| Compound | Space group | Case | Theory | Remark | Magnetic moment per atom [μB/atom] | experiment |
|---|---|---|---|---|---|---|
| ZnMn3N | #221 | - | LDA | not the ground state | 0.8 | - |
| GdNaO2 | #141 | +1% isotropic strain within the (001) plane | PBE | - | 1.8 | - |
| Ti2EuSrO6 | #121 | - | LDA | - | 0.7 | - |
| TiVO4 | P21/c | -1% biaxial strain in the (001) plane | LDA | - | 0.2 | - |
| molybdenum(III) chloride (MoCl3) | - | nanosheet, isotropic in-plane strain of +2.4% | HSE06@PBE | - | 0.0 | - |
| Mn4Te3Se | #221 | using the Ca4Te3Se cell parameters | PBEsol | - | 2.5 | - |
| AlMnO3 | #2 | - | PBEsol | - | 0.0 | - |
| vanadium(IV) selenide (VSe2) | - | nanosheet, uniaxially strained by +0.5% along a shortest lattice vector | PBE | not the ground state; doubtful | 0.2 | - |
| Li4Sc5Cr2 | Pbam | - | PBE | - | 0.5 | - |
| NiCoFe | #156 | - | revTPSS | - | 1.7 | Fe0.3333Co0.3333Ni0.3333 (alloy, Fm-3m): saturation moment per atom = 1.7 μB (5 K, SQUID magnetometry) |
| WVMo2Te8 | P3m1 | - | LDA | - | 0.1 | - |
| Pt3Fe | Cmmm | +1.5% biaxial strain in the (001) plane | PBEsol | - | 1.0 | unstrained Pt3Fe (disordered, Fm-3m): saturation moment per atom = 1 μB (disordered by plastic deformation, 24.9 at.% Fe) |
| PbMnRbF7 | #63 | - | PBE+U | - | 0.0 | - |
| PtMn3N | #166 | - | LDA | - | 0.0 | - |
| NiNa5SC2 | #123 | - | PBEsol | - | 0.1 | - |
| tetragonal perovskite monostrontium ruthenate | #140 | - | r2SCAN | - | 0.4 | SrRuO3 (orthorhombic perovskite, Pnma): saturation moment per atom = 0.28 μB |